Calculated properties

PBE+D3(BJ) run on W2Re2S7Se in P3m1 finished: density of states within about 0.4 eV of the Fermi level = 0.389 states/eV per atom
PBE run on Hf2Ti3VN6 (hafnium titanium vanadium nitride) in Cm, uniaxial [001] strain of +1% finished: density of states within about 0.4 eV of the Fermi level = 0.402 states/eV per atom
r2SCAN run on Ir4CoCu4Al7 in Cmm2, -2.25% biaxial strain in the (100) plane finished: density of states within about 0.4 eV of the Fermi level = 0.244 states/eV per atom, spin polarisation near the Fermi level = -27.25 %, largest spin moment on one atom = 2.205 μB
PBEsol run on Cu3Sr2O4Cl2 in I4/mmm (remark: doubtful) finished: density of states within about 0.4 eV of the Fermi level = 0.249 states/eV per atom, largest spin moment on one atom = 0.453 μB [observed: ordered moment = 0.4 μB (single crystal, for Cu, 10 K, neutron diffraction)]
PBE run on Cu6InAuS4 (copper indium gold sulfide) in R-3 (remark: doubtful) finished: density of states within about 0.4 eV of the Fermi level = 0.220 states/eV per atom
LDA run on Ti2Pt3Se10 in P-3m1 (remark: doubtful) finished: density of states within about 0.4 eV of the Fermi level = 0.314 states/eV per atom
PBE run on VF3 in R-3c (remark: doubtful) finished: density of states within about 0.4 eV of the Fermi level = 0.646 states/eV per atom, spin polarisation near the Fermi level = 100 %
r2SCAN run on WS2 in Pa-3 finished: density of states within about 0.4 eV of the Fermi level = 1.009 states/eV per atom
PBE run on In3Na5O4 (indium sodium oxide) in Pmm2 (remark: doubtful) finished: density of states within about 0.4 eV of the Fermi level = 0.128 states/eV per atom
LDA (VWN) run on MnFe2Pd9 intermetallic in P4/mmm finished: density of states within about 0.4 eV of the Fermi level = 0.947 states/eV per atom, spin polarisation near the Fermi level = -29.32 %, largest spin moment on one atom = 3.797 μB
PBE run on Cr3SnN (chromium tin nitride) in R-3m finished: density of states within about 0.4 eV of the Fermi level = 0.946 states/eV per atom, largest spin moment on one atom = 1.473 μB
r2SCAN run on Ca3LaGe8 in P-4m2, +1% biaxial strain in the (100) plane, other dimensions held finished: density of states within about 0.4 eV of the Fermi level = 0.296 states/eV per atom, energy relative to the unstrained cell = 1.593 meV/atom, mean in-plane stress, positive in tension = 1.277 GPa
LDA run on TiVO4 (titanium vanadium oxide) in I-4m2, initially of Imm2 symmetry finished: density of states within about 0.4 eV of the Fermi level = 0.476 states/eV per atom, spin polarisation near the Fermi level = 68.71 %, largest spin moment on one atom = 0.770 μB
optB88-vdW run on Ag5Cu2Al5 intermetallic in P3m1, +3% [1-100]/[11-20] shear strain (remark: doubtful) finished: density of states within about 0.4 eV of the Fermi level = 0.337 states/eV per atom, energy relative to the unstrained cell = 0.099 meV/atom
PBEsol run on HfZr2N3 (hafnium zirconium nitride) in P-3m1, uniaxial [11-20] strain of +2.4% finished: density of states within about 0.4 eV of the Fermi level = 0.320 states/eV per atom, energy relative to the unstrained cell = 7.147 meV/atom, uniaxial stress, positive in tension = 8.352 GPa
PBEsol run on tungsten triselenide (WSe3) in P21/c finished: density of states within about 0.4 eV of the Fermi level = 0.446 states/eV per atom
PBE run on ReWSe3Te in Imm2 (remark: doubtful) finished: density of states within about 0.4 eV of the Fermi level = 0.436 states/eV per atom, spin polarisation near the Fermi level = 25.06 %
PBE run on Nb2Zr4C3N3 in P-3m1, P-3m1-ordered, unlike-pair fraction 33% finished: density of states within about 0.4 eV of the Fermi level = 0.297 states/eV per atom
PBE+D3(BJ) run on NbSn3Se8 (niobium tin selenide) in P-6m2, cell parameters taken from NbMo3Se8 finished: density of states within about 0.4 eV of the Fermi level = 0.674 states/eV per atom
PBEsol run on Co3Ni3Sn4S4 (cobalt nickel tin sulfide) in Cm, +1.6% (001) biaxial strain finished: density of states within about 0.4 eV of the Fermi level = 0.647 states/eV per atom, energy relative to the unstrained cell = 4.043 meV/atom, mean in-plane stress, positive in tension = 2.542 GPa
r2SCAN run on Sc5Al2P7 (scandium aluminum phosphide) in C2/m, -2% (010) biaxial strain finished: density of states within about 0.4 eV of the Fermi level = 0.111 states/eV per atom, energy relative to the unstrained cell = 12.06 meV/atom, mean in-plane stress, positive in tension = -5.450 GPa
PBE run on NbW3S8 (niobium tungsten sulfide) in Pmm2, uniaxial [001] strain of -2.4% finished: density of states within about 0.4 eV of the Fermi level = 0.232 states/eV per atom
r2SCAN run on spinel nickel cobalt sulfide finished: density of states within about 0.4 eV of the Fermi level = 0.526 states/eV per atom
PBEsol run on TaNb3Se8 in P2/m finished: density of states within about 0.4 eV of the Fermi level = 0.644 states/eV per atom
PBEsol run on Fe5CoNi2B8 in Pm, +2% uniaxial strain along [100] finished: density of states within about 0.4 eV of the Fermi level = 0.631 states/eV per atom, spin polarisation near the Fermi level = -47.60 %, largest spin moment on one atom = 1.064 μB, energy relative to the unstrained cell = 1.991 meV/atom, uniaxial stress, positive in tension = 4.216 GPa
PBEsol run on CdFeSe2 (cadmium iron selenide) in Cm, +4.5% [001]/[010] shear strain (remark: doubtful) finished: density of states within about 0.4 eV of the Fermi level = 0.744 states/eV per atom
r2SCAN run on W3NbS7Se in Pm, uniaxial [100] strain of +2% finished: density of states within about 0.4 eV of the Fermi level = 0.218 states/eV per atom
rSCAN run on lacunar spinel AlMo4S8 in F-43m, at a pressure of 4.5 GPa finished: density of states within about 0.4 eV of the Fermi level = 0.447 states/eV per atom, spin polarisation near the Fermi level = -23.90 %, largest spin moment on one atom = 0.198 μB
PBE run on MnFe2Co2Ni7 intermetallic in Pmmm, -3% (001) biaxial strain finished: density of states within about 0.4 eV of the Fermi level = 0.896 states/eV per atom, spin polarisation near the Fermi level = -36.70 %, largest spin moment on one atom = 3.129 μB, energy relative to the unstrained cell = 16.36 meV/atom, mean in-plane stress, positive in tension = -8.463 GPa
PBE+D3(BJ) run on Hf2ZrTaSe8 (hafnium zirconium tantalum selenide) in P2/m, uniaxial [010] strain of +1% (remark: doubtful) finished: density of states within about 0.4 eV of the Fermi level = 0.272 states/eV per atom
revTPSS run on Ba3HfSn2S9 in Cmmm (remark: doubtful) finished: density of states within about 0.4 eV of the Fermi level = 0.211 states/eV per atom
r2SCAN+rVV10 run on PdPtGeSi in Pm, -3.6% uniaxial strain along [001] finished: density of states within about 0.4 eV of the Fermi level = 0.257 states/eV per atom